Simulation summary

With PBEsol+D3(BJ), we obtain for RbO4Cl (F-43m, #216) an atomic volume of 17.1 Å³ per atom. As measured, RbO4Cl (F-43m) has a volume of 18.65 Å³/atom (diffraction).
With DFT-PBEsol, we obtain for ordered Mg0.5Cd0.5S (P3m1, #156) ([11-20] axis strained uniaxially by -1%) a lattice parameter a of 4.080 angstrom, a unit-cell edge length c of 6.595 angstrom, a density of 3.534 g/cm³, a mean NN distance of 2.466 angstrom, a minimum first-shell coordination distance d_min of Cd of 2.511 angstrom and a distance from Cd to its farthest first-shell neighbor of 2.525 angstrom.
Calculations on GaBAs2 (R3m, #160) (-1% biaxial strain parallel to (10-10)) with DFT-PBEsol (remark: doubtful: the gap is so narrow that the bands may be crossed or inverted) yield a calculated electronic band gap of 0.12 eV.
Calculations on tetragonal ZrOS with DFT-PBE (remark: without LO-TO splitting) yield a highest-frequency Γ mode without LO–TO splitting of 550 cm-1.
With DFT-r2SCAN, we obtain for CoAg2Cu5 (P3m1, #156) a density of states within about 0.2 eV of the Fermi energy of 0.390 states/eV per atom, a spin polarisation of the electronic states near the Fermi level of -27.37 % and a largest local spin magnetic moment μ_spin of 2.014 Bohr magnetons.
With rSCAN, we obtain for Pb3ZrHfSnO9 (Pm) (+1% uniaxial strain along [100]) (remark: doubtful) an effective mass of electrons of 0.39 m₀.
Calculations on Bi2MnAlO6 (P4/mmm) (at 8 GPa) with DFT-PBE yield a net spin moment of 0.36 μ_B/atom.
With DFT-PBE, we obtain for delta1-MoN an E_form of -0.30 eV/atom. Experiment gives MoN (phase not stated) a formation enthalpy of -70 kJ/mol.
With DFT-PBEsol, we obtain for SrMgCuP2 (P3m1, #156) a density of states within about 0.2 eV of the Fermi energy of 0.468 states/eV per atom.
With DFT-PBE, we obtain for HfZrCo6B (P4mm) (-1.2% biaxial strain in the (100) plane) an atomic volume of 11.9 Å³ per atom.
Calculations on GaAl2AsSb2 (P3m1, #156) (-2% biaxial strain parallel to (11-20)) with DFT-PBE yield a strain energy of 8.100 meV/atom and a direction-averaged in-plane stress σ_ip (positive for tension) of -2.327 GPa.
With PBE+D3(BJ), we obtain for TiPt2S6 (P-3m1, #164) an atomic volume of 17.9 Å³ per atom.
With revPBE+D3(BJ), we obtain for Na5SrCaP3 (I-4m2) an effective mass of electrons of 0.17 m₀.
With SevenNet-l3i5 (machine-learned potential), we obtain for NbTi3Si4 (Pmmm, #47) an E_form of -0.48 eV/atom.
Calculations on ZrGeO4 (P4/nbm) with DFT-r2SCAN (remark: doubtful) yield a directionally averaged hole effective mass (harmonic mean) of 2.144 m₀.
Calculations on CO2 (C2/c) with PBE0@PBE yield a calculated minimum vertical band gap of 10.36 eV.
Calculations on HfZrTi2Se8 (Cmm2, #35) with DFT-PBE (remark: without LO-TO splitting) yield a highest-frequency Γ mode without LO–TO splitting of 275 cm-1.
Calculations on a sheet of MoS2 with RPBE yield a directionally averaged hole effective mass (harmonic mean) of 2.694 m₀.
Calculations on Ta2NbSbO10 (Pm) with DFT-PBE yield an E_form of -2.40 eV/atom.
Calculations on Sr2ZrSnO6 (Amm2) with TPSS yield a calculated minimum vertical band gap of 2.928 eV.
With DFT-PBE, we obtain for LaTaFe4Si4 (C2/m) an atomic volume of 14.4 Å³ per atom.
With DFT-PBEsol, we obtain for In2GaPAs2 (P3m1, #156) (remark: without LO-TO splitting) a highest-frequency Γ mode without LO–TO splitting of 317 cm-1.
Calculations on HgCl (I4/mmm, #139) (+1% biaxial strain parallel to (100)) with DFT (LDA) yield a calculated electronic band gap of 1.84 eV. Experimentally, unstrained HgCl (I4/mmm) has a band gap of 3.5 eV.
With DFT (LDA), we obtain for a sheet of AlSe (-0.75% uniaxial strain along the shortest lattice vector) a valence band maximum below the vacuum level of 5.20 eV.
Calculations on Pt3Zn3Sb2 (Pmm2, #25) (at p = 8 GPa) with DFT-PBEsol yield a lattice parameter a of 4.716 angstrom, a unit-cell edge length b of 5.964 angstrom, a unit-cell edge length c of 4.538 angstrom, a density of 13.33 g/cm³, a mean NN distance of 2.619 angstrom and a minimum first-shell coordination distance d_min of Zn of 2.555 angstrom.
With SevenNet-l3i5 (machine-learned potential), we obtain for PbTi2SnO6 (P4/mmm, #123) (at p = 12 GPa) (remark: without LO-TO splitting) a highest-frequency Γ mode without LO–TO splitting of 759 cm-1.
With PET-OMAD-S+D3(BJ) (machine-learned potential), we obtain for ordered In0.5Ga0.5S (P63mc, #186) a second-order elastic constant C44 of 13.46 GPa.
Calculations on ordered W0.25Mo0.75N (P3m1, #156) with DFT (LDA) yield a lattice parameter a of 2.818 angstrom, a unit-cell edge length c of 22.55 angstrom, a density of 11.30 g/cm³, a mean NN distance of 2.133 angstrom, a minimum first-shell coordination distance d_min of W of 2.109 angstrom and a distance from W to its farthest first-shell neighbor of 2.181 angstrom.
With PW91, we obtain for HfNbAlC (P-6m2, #187) (remark: doubtful: it includes the strain energy of another functional's geometry) a total energy with respect to the P-3m1 configuration with 0% unlike-atom pairs of -17.25 meV/atom.
With DFT-PBE, we obtain for YGaSc2Al2N6 (C2, #5) (at p = 6 GPa) (remark: doubtful) an effective mass of electrons of 0.40 m₀.
Calculations on ordered In0.75Ga0.25S (I-42m, #121) with MACE-MPA-0 (machine-learned potential) yield an E_form of -0.49 eV/atom.
Calculations on Cs2FCl (R-3m, #166) (+2.4% biaxial strain parallel to (0001)) with DFT-r2SCAN yield a lattice parameter a of 4.647 angstrom, a unit-cell edge length c of 22.31 angstrom, a density of 3.825 g/cm³, a mean NN distance of 3.187 angstrom, a minimum first-shell coordination distance d_min of Cl of 3.446 angstrom and a distance from Cl to its farthest first-shell neighbor of 3.446 angstrom.